Simulation summary

tetragonal PbGeSeTe (P4/mmm) by PET-OMat-S (machine-learned potential) => G_VRH 23.45 GPa, VRH-averaged elastic modulus E 60.11 GPa, elastic constant C11 74.05 GPa, elastic constant C12 49.64 GPa, elastic constant C13 10.22 GPa, elastic constant C33 125.3 GPa
β-SrSi2 (I41/amd), +1.5% biaxial strain in the (001) plane by DFT-PBEsol => computed energy band gap 0.00 eV [lab value: unstrained SrSi2 (P4132): band gap = 0.04 eV (infrared optical conductivity)]
cubic potassium mercury chloride (KHgCl3) (Pm-3m) by DFT-PBE => electronic density of states near the Fermi level (within about 0.2 eV) 0.077 states/eV per atom
tetragonal tantalum molybdenum carbide (TaMoC2) (P4/mmm), in the unit cell of TaNbC2 by PW91 => electronic density of states near the Fermi level (within about 0.2 eV) 0.500 states/eV per atom, mean Fermi velocity ⟨vF⟩ 6.411 10⁵ m/s
rhombohedral FeNi intermetallic (R-3m) by BLYP => magnetic moment 1.56 Bohr magnetons per atom [lab value: Fe0.5Ni0.5 (alloy, Fm-3m): saturation moment per atom = 1.56 μB (single crystal, 300 K, disordered, volume magnetization)]
monoclinic Sb4S3Te3 (P2/m) by PBE+D3(BJ) => mean atomic volume 27.5 Å^3/atom
rhombohedral iron bismuth tin oxide (FeBi2SnO6) (R3) by SevenNet-0 (machine-learned potential) => G_VRH 28.82 GPa, VRH-averaged elastic modulus E 77.44 GPa, elastic constant C11 152.9 GPa, elastic constant C12 100.2 GPa, elastic constant C13 46.56 GPa, elastic constant C33 96.84 GPa
NbAs (I41md), on the lattice of NbP by PET-OMAD-S (machine-learned potential) => compression modulus 251 GPa [lab value: NbAs (tetragonal, I41md): bulk modulus = 180 GPa (high-pressure XRD)]
tetragonal GeTiO3 (P4mm) by DFT-PBEsol (remark: doubtful) => c-axis length 4.464 Å
cubic Sr2HfGeO6 (Fm-3m), 5 GPa by DFT-PBEsol => compression modulus 209 GPa
hexagonal Ti3Ir3GeSi2 (P-6), +2% (0001) biaxial strain, out-of-plane dimension fixed by DFT-PBEsol => computed energy band gap 0.00 eV
orthorhombic PtCu3Al8 intermetallic (C222), biaxial ε∥ = -0.75%, (001) plane by EAM (force field) => mean atomic volume 16.0 Å^3/atom
hexagonal niobium carbide (P-6m2) by DFT-PBE => lowest Γ-point phonon frequency excluding acoustic modes (imaginary reported as negative) 476.8 cm-1
rock-salt cesium bromide (Fm-3m) by DFT-PBEsol => density 3.787 g/cc, mean nearest-neighbor separation 3.600 Å, cell parameter a 7.200 Å, mean bond length between the Cs site and its 6 nearest neighbours 3.600 Å [lab value: a = 7.23 Å (β, rock-salt); CsBr (Pm-3m): density = 4.4353 g/cm³ (single crystal, 295 K)]
trigonal tantalum niobium carbide (TaNbC) (P3m1) by DFT-PBE => heat of formation -0.61 eV atom⁻¹
CsCl-type RhZr by DFT-PBE => density 9.023 g/cc, mean nearest-neighbor separation 2.852 Å, cell parameter a 3.293 Å, mean bond length between the Rh site and its 8 nearest neighbours 2.852 Å [lab value: a = 3.255 Å (CsCl-type, high-temperature form)]